{"compound": "1T-niobium ditelluride", "space_group": "P3̄m1, #164", "system": "+0.75% uniaxial deformation along [112̄0]", "method": "HSE12", "density of states within about 0.2 eV of the Fermi level [states/eV per atom]": 0.490, "mean Fermi velocity [10⁵ m/s]": 5.839}
{"compound": "CaMg₂CdO₄", "space_group": "Cmmm, #65", "system": "(001) biaxial strain, ε = +1.5%", "method": "HSE06", "computed band gap [eV]": 3.64}
{"compound": "MgZn₅Se₄Te₂", "space_group": "P31m, #157", "method": "r2SCAN", "lowest optical phonon at the zone centre (negative if imaginary) [cm⁻¹]": 50.56, "mean lattice thermal conductivity at 300 K [W/(m K)]": 9.688, "lattice thermal conductivity across the c axis at 300 K [W/(m K)]": 9.804, "lattice thermal conductivity along the c axis at 300 K [W/(m K)]": 9.455, "mean lattice thermal conductivity at 300 K with a single isotope of each element [W/(m K)]": 10.05}
{"compound": "TaMoCuPt", "space_group": "Pmmm, #47", "method": "WC", "density of states within about 0.2 eV of the Fermi level [states/eV per atom]": 0.927, "mean Fermi velocity [10⁵ m/s]": 3.805}
{"compound": "ordered Cd₀.₅Zn₀.₅S", "space_group": "P4̄m2, #115", "system": "-0.8% uniaxial deformation along [001]", "method": "MS1", "volume [Å³/atom]": 22.6}
{"compound": "CaZnHg4Se4Te2", "space_group": "Cm", "system": "at 4 GPa", "method": "PBEsol", "volume [Å³/atom]": 28.2}
{"compound": "BeCd3Te4", "space_group": "I-42m", "method": "PBEsol", "volume [Å³/atom]": 30.6}
{"compound": "potassium hydrogen sulfide", "space_group": "P2₁/m, #11", "system": "(001) biaxial strain, ε = -2.4%", "method": "LDA", "remark": "doubtful: it relaxed to a cell whose proportions differ from the given one's by over 8%", "energy relative to the unstrained cell [meV/atom]": 4.325, "mean in-plane stress, positive in tension [GPa]": -1.489}
{"compound": "tungsten dioxide", "space_group": "Fm3̄m, #225", "system": "(001) biaxial strain, ε = -0.5%", "method": "r2SCAN", "density of states within about 0.2 eV of the Fermi level [states/eV per atom]": 1.500, "mean Fermi velocity [10⁵ m/s]": 1.887, "Drude plasma energy (mean over directions) [eV]": 4.348, "Drude plasma energy (in the basal plane) [eV]": 4.294, "Drude plasma energy (along c) [eV]": 4.454, "resistivity times mean free path, ρλ (mean over directions) [10⁻¹⁶ Ω m²]": 5.679}
{"compound": "ordered Cs₁.₅K₀.₅Mo₀.₅W₀.₅O₄", "space_group": "P3m1, #156", "method": "LDA", "remark": "doubtful: it includes the strain energy of another functional's geometry", "formation energy [eV/atom]": -2.42}
{"compound": "AgPtPd2", "space_group": "P4/mmm", "method": "PBEsol", "volume [Å³/atom]": 15.1}
{"compound": "W3Co", "space_group": "Pm-3n", "method": "SCAN", "remark": "doubtful: it includes the strain energy of another functional's geometry", "formation energy [eV/atom]": 0.18}
{"compound": "Sr₄CuAu", "space_group": "P4/mmm, #123", "method": "LAK", "remark": "doubtful: it includes the strain energy of another functional's geometry", "formation energy [eV/atom]": -0.22}
{"compound": "LaTiZnGe₂", "space_group": "I4̄m2, #119", "method": "PBEsol", "lowest optical phonon at the zone centre (negative if imaginary) [cm⁻¹]": 92.47}
{"compound": "La2CoSn", "space_group": "R3m", "method": "PBEsol", "volume [Å³/atom]": 23.9}
{"compound": "CdAlSbSe", "space_group": "R3m, #160", "method": "WC", "electron effective mass [m_e]": 0.07}
{"compound": "InCu₂SiS₄", "space_group": "I4̄2m, #121", "method": "r2SCAN", "density [g/cm³]": 4.181, "mean distance to the nearest neighbour [Å]": 2.256, "lattice constant a [Å]": 5.732, "lattice constant c [Å]": 9.628, "mean distance from the In site to its 4 nearest neighbours [Å]": 2.699}
{"compound": "Ti₅TaAu₂", "space_group": "P4̄m2, #115", "method": "PBEsol", "bulk modulus [GPa]": 165}
{"compound": "CaRu2BGe2", "space_group": "P4/mmm", "method": "HISS", "computed band gap [eV]": 0.00}
{"compound": "Nb₃Al₃Si₂C₄", "space_group": "P3̄m1, #164", "method": "HSE06", "density of states within about 0.4 eV of the Fermi level [states/eV per atom]": 0.254, "shear modulus (Hill average) [GPa]": 81.35, "Young's modulus (Hill average) [GPa]": 213.1, "elastic constant C11 [GPa]": 362.9, "elastic constant C12 [GPa]": 111.7, "elastic constant C13 [GPa]": 100.3}
{"compound": "TiNbWAg", "space_group": "Pmmm, #47", "system": "lattice parameters set to TiNbWRu values", "method": "PBEsol+DMFT", "computed band gap [eV]": 0.00}
{"compound": "Ca₂CoPtN₂", "space_group": "Pmmm, #47", "method": "HSE06", "density of states within about 0.4 eV of the Fermi level [states/eV per atom]": 0.266, "highest zone-centre vibration of the computed cell [cm⁻¹]": 978.9}
{"compound": "CaYLiS₃", "space_group": "C2/m, #12", "method": "r2SCAN", "volume [Å³/atom]": 21.2}
{"compound": "ordered Mg₀.₄Cd₀.₆Se₀.₄Te₀.₆", "space_group": "Imm2, #44", "system": "P = 8 GPa", "method": "r2SCAN+D4", "mean electronic relative permittivity": 6.024, "long-wavelength refractive index (mean over directions)": 2.454}
{"compound": "ordered Hf₀.₅Ti₀.₅Se₂", "space_group": "P2/m, #10", "system": "P = 1 GPa", "method": "vdW-DF2", "volume [Å³/atom]": 25.6}
{"compound": "Sr₃Sc₂Cu₂O₅S₂", "space_group": "I4/mmm, #139", "system": "lattice parameters set to Sr₃Sc₂Cu₂O₅Se₂ values", "method": "HSE06", "computed band gap [eV]": 2.72, "expt.": "unstrained Sr3Sc2Cu2O5S2 (I4/mmm): band gap = 3.11 eV (powder, diffuse reflectance)"}
{"compound": "AgAlSnTe₄", "space_group": "I4̄, #82", "method": "PBEsol", "remark": "without LO-TO splitting", "highest zone-center phonon [cm-1]": 308}
{"compound": "ordered CdS₀.₅Se₀.₂₅Te₀.₂₅", "space_group": "P4mm, #99", "method": "LAK", "formation energy [eV/atom]": -0.63}
{"compound": "ordered SiS₀.₅Te₁.₅", "space_group": "Cm, #8", "method": "optB86b-vdW", "electron effective mass [m_e]": 0.54}
{"compound": "CdB₂PbO₆", "space_group": "R3̄, #148", "system": "(101̄0) biaxial strain, ε = +2.4%", "method": "PET-OMat-S (machine-learned potential)", "volume [Å³/atom]": 12.2}
{"compound": "YScGa", "space_group": "P4/nmm, #129", "method": "HSE06", "bulk modulus [GPa]": 66}
{"compound": "SnSi₆C", "space_group": "P4̄2m, #111", "system": "(001) biaxial strain, ε = +1.2%", "method": "PBEsol", "volume [Å³/atom]": 18.7}